DFT-r2SCAN run on beta-titanium finished: mean atomic volume = 17.2 Å^3/atom; vs experiment: volume = 17.68 Å³/atom (298 K, diffraction)
SevenNet-l3i5 (machine-learned potential) run on tetragonal Br4 Cs2 I2 V1 in No. 139 finished: mean atomic volume = 39.6 Å^3/atom
EAM (force field) run on rhombohedral Co4 Pt1 Ti3 in No. 166 finished: mean atomic volume = 13.7 Å^3/atom
rev-vdW-DF2 run on trigonal F2 O6 P2 Ti1 in No. 164 finished: mean atomic volume = 12.8 Å^3/atom
vdW-DF-C09 run on rhombohedral Ag1 Al2 Ba1 in No. 166 finished: mean atomic volume = 26.1 Å^3/atom
DFT-r2SCAN run on BiNbO4 in C2/c finished: mean atomic volume = 13.2 Å^3/atom; vs experiment: BiNbO4 (P-1): volume = 13.55 Å³/atom (diffraction)
DFT-PBEsol run on tetragonal Co4 Ge3 Ti1 in No. 139 finished: mean atomic volume = 11.9 Å^3/atom
DFT-r2SCAN run on rhombohedral Ga6 In1 Sb7 in No. 146 finished: mean atomic volume = 29.7 Å^3/atom
DFT-HSE06 run on monoclinic Cl1 H1 O1 Sr1 in No. 12 finished: mean atomic volume = 19.1 Å^3/atom
SevenNet-0 (machine-learned potential) run on tetragonal Al4 Co1 Ni1 Ru2 in No. 123, ordered, space group P4/mmm, 100% unlike pairs finished: mean atomic volume = 12.7 Å^3/atom
DFT-PBEsol run on rhombohedral Cd1 Pb6 S1 Te6 in No. 160, (0001) biaxial strain, ε = +0.5% finished: mean atomic volume = 31.4 Å^3/atom
r2SCAN+D3(BJ) run on orthorhombic C4H10NO5Re in No. 29, at 0.5 GPa finished: mean atomic volume = 8.9 Å^3/atom; vs experiment: C4H10NO5Re (Pca21) at ambient pressure: volume = 9.40 Å³/atom (100 K, diffraction)
DFT-r2SCAN run on Fe2Si in P-62m finished: mean atomic volume = 11.5 Å^3/atom
PET-OMAD-S (machine-learned potential) run on Zr7Mo in P4/mmm finished: mean atomic volume = 20.8 Å^3/atom
EAM (force field) run on hexagonal Cu3 Pd5 in No. 193 finished: mean atomic volume = 14.0 Å^3/atom
DFT (LDA) run on rhombohedral Ga2 Ge1 Mg1 O6 in No. 148 finished: mean atomic volume = 10.3 Å^3/atom